Simulation summary

TlLi<sub>2</sub>PBr<sub>6</sub> [R-3, No. 148] by PBEsol (remark: without LO-TO splitting) → highest zone-center phonon 335 cm-1
Sn<sub>2</sub>AuNi<sub>5</sub> [Amm2, No. 38] by HSE06 (remark: doubtful: it includes the strain energy of another functional's geometry) → formation energy -0.09 eV/atom
AlSc<sub>3</sub>Si<sub>2</sub> [Immm, No. 71], +1.12% shear strain between [100] and [010] by PBEsol (remark: without LO-TO splitting) → highest zone-center phonon 378 cm-1
GaGe2P [I-42d] by PBEsol → volume 21.6 Å³/atom
K3SbTe3 [R3m] by SevenNet-0 (machine-learned potential) → formation energy -0.78 eV/atom
NiFe<sub>3</sub>Ti<sub>8</sub> [P422, No. 89] by PBEsol (remark: without LO-TO splitting) → highest zone-center phonon 336 cm-1
AgPdMg<sub>2</sub> [Fm-3m, No. 225] by MACE-MPA-0 (machine-learned potential) → volume 17.3 Å³/atom
Ir<sub>2</sub>CaBaGe<sub>6</sub> [Amm2, No. 38], at 6 GPa by PBEsol → volume 18.9 Å³/atom
GeSc<sub>2</sub>STe<sub>3</sub> [R3m, No. 160] by LDA → calculated band gap 0.00 eV
InGa<sub>3</sub>P<sub>3</sub>Bi [R3m, No. 160] by MACE-MPA-0 (machine-learned potential) (remark: doubtful: the cell is unstable against strain in DFT) → bulk modulus 54 GPa
FeAsTe [P2<sub>1</sub>/c, No. 14], -3% uniaxial strain along [010], other dimensions held by PET-OMat-S (machine-learned potential) → energy relative to the unstrained cell 13.87 meV/atom, uniaxial stress, positive in tension -8.569 GPa
PdPtRuTa [Pmmm, No. 47] by r2SCAN → lattice constant a 3.824 Å, lattice constant b 3.880 Å, lattice constant c 4.044 Å, density 16.15 g/cm³, mean distance to the nearest neighbour 2.724 Å
SnInAgTi [Pmmm, No. 47] by r2SCAN+SOC → density of states within about 0.2 eV of the Fermi level 0.458 states/eV per atom, mean Fermi velocity 4.766 10⁵ m/s
BaYZn2Ge2 [P-3m1] by M06-SX → density of states within about 0.2 eV of the Fermi level 0.461 states/eV per atom
molybdenum (Mo) [Im-3m, No. 229], -0.8% biaxial strain in the (111) plane by PBEsol → calculated band gap 0.00 eV [measured: unstrained Mo (Im-3m): band gap = 0 eV (a metal, no gap)]
Cd<sub>2</sub>BeS<sub>3</sub> [Cmc2<sub>1</sub>, No. 36] by PBEsol → volume 20.5 Å³/atom
AgAlSe2 [R-3m] by DD-r2SCANH → calculated band gap 2.03 eV [measured: AgAlSe2 (I-42d): band gap = 2.5 eV]
In<sub>2</sub>CuAuSe<sub>4</sub> [I-4, No. 82] by AM05+U → volume 25.7 Å³/atom
Pd<sub>2</sub>Zr<sub>2</sub>Ca [I4/mmm, No. 139] by r2SCAN → volume 23.2 Å³/atom
LiHfRhSi [F-43m] by PBEsol+DMFT → largest lasting moment of a d shell in the paramagnet 0.000 μB, largest instantaneous moment of a d shell 1.204 μB
La2NiPdMn2Ge4 [C222] by r2SCAN → energy of mixing from LaPdMnGe2 and LaNiMnGe2 in the I-4m2 structure -2.212 meV/atom, Poisson's ratio (Hill average) 0.275, longitudinal speed of sound in a polycrystal 4.801 km/s, transverse speed of sound in a polycrystal 2.673 km/s, elastic Debye temperature 332.3 K
AlGeS<sub>2</sub> [R-3m, No. 166] by OFR2 → volume 19.5 Å³/atom
zinc-blende Si<sub>0.5</sub>Ge<sub>0.5</sub>, +2.25% uniaxial strain along [110], other dimensions held by PBEsol → energy relative to the unstrained cell 5.351 meV/atom, uniaxial stress, positive in tension 3.509 GPa
SnAgSc<sub>2</sub> [Fm-3m, No. 225] by AM05 → volume 20.6 Å³/atom